First-principles data

Compound & Symmetry & System & lab value & Method & Remark & Result \\
\hline
TaMoGeSi$_3$ & Amm2, No. 38 & - & - & r2SCAN & - & density of states within about 0.2 eV of the Fermi level 0.249 states/eV per atom \\
Ni$_3$Sn$_4$ & C2/m, No. 12 & - & volume 17.86 Å³/atom (diffraction) & PBEsol & - & volume 17.5 Å³ per atom \\
Mn$_6$RuPd & P-6m2, No. 187 & +1.5% equibiaxial strain in (0001) & - & WC & - & density of states within about 0.2 eV of the Fermi level 1.105 states/eV per atom \\
zirconium titanate & Cmmm, No. 65 & +1.5% [001] uniaxial strain & - & LDA & - & energy relative to the unstrained cell 2.812 meV/atom; uniaxial stress, positive in tension 5.308 GPa \\
NbW$_3$S$_6$Se$_2$ & P3m1, No. 156 & - & - & LDA & - & density of states within about 0.4 eV of the Fermi level 0.193 states/eV per atom \\
Sc$_2$Pt$_3$Si$_2$ & Pbam, No. 55 & +2.25% equibiaxial strain in (010) & - & PBE & - & longest distance from Pt to its first shell of neighbours 2.564 Å; strain normal to the (010) plane -1.493 % \\
PbTiO$_2$S & P4/mmm, No. 123 & - & - & SevenNet-0 (machine-learned potential) & - & formation energy -1.77 eV per atom \\
carbon dioxide & C2/c, No. 15 & - & CO2 (Pa-3): volume 14.82 Å³/atom (150 K, diffraction) & PBEsol & - & volume 7.7 Å³ per atom \\
RuCuAl$_2$ & Cmme, No. 67 & -2.4% [100] uniaxial strain & - & WC & - & density of states within about 0.2 eV of the Fermi level 0.439 states/eV per atom \\
wurtzite CuCl & P63mc & +2% uniaxial strain along [1-100] & - & PET-OMat-S+D3(BJ) (machine-learned potential) & - & energy relative to the unstrained cell 0.563 meV/atom; uniaxial stress, positive in tension 0.492 GPa \\
CdHgTe2 & P3m1 & +0.5% biaxial strain in the (0001) plane & - & Stillinger-Weber (force field) & without LO-TO splitting & highest zone-center phonon 197 cm⁻¹ \\
Ba$_2$Bi$_2$Te$_5$ & P-3m1, No. 164 & - & - & LDA & - & formation energy -0.60 eV per atom \\
NaNiSiO4 & P212121 & - & - & PBE+U & - & formation energy -2.13 eV per atom \\
FeGa3 & P42/mnm & +2.4% biaxial strain in the (001) plane & - & r2SCAN & - & strain normal to the (001) plane -2.485 % \\
NbO2 & - & sheet & - & r2SCAN & - & work function 7.14 eV \\
WPt3 & I4/mmm & -1.5% biaxial strain in the (001) plane & - & PBE & - & volume 15.3 Å³ per atom \\
In$_8$PAs$_7$ & R3, No. 146 & -1.5% [1-100] uniaxial strain & - & PET-OMat-S+D3(BJ) (machine-learned potential) & - & energy relative to the unstrained cell 1.214 meV/atom; uniaxial stress, positive in tension -0.991 GPa \\
SnGe$_2$Te$_3$ & I4/mmm, No. 139 & at a pressure of 6 GPa & - & PBEsol & - & change in volume -9.136 % \\
Cd2SSe & P3m1 & - & - & PBE0 & - & calculated band gap 2.10 eV \\
β-Zr$_2$N$_2$S & - & under uniaxial strain of +3% in the [1-100] direction, other dimensions fixed & - & LDA & without LO-TO splitting & highest zone-center phonon 643 cm⁻¹ \\
NbMoSi4 & Cmmm & - & - & WC & - & density of states within about 0.2 eV of the Fermi level 0.284 states/eV per atom \\
Re$_3$Ir & I4/mmm, No. 139 & -1% equibiaxial strain in (001) & - & MS2 & - & calculated band gap 0.00 eV \\
Ca$_2$TiSnO$_6$ & Fm-3m, No. 225 & - & - & LDA & doubtful & electron effective mass 2.10 electron masses \\
CaYAsS & P4/mmm, No. 123 & - & - & SevenNet-0 (machine-learned potential) & - & volume 24.1 Å³ per atom \\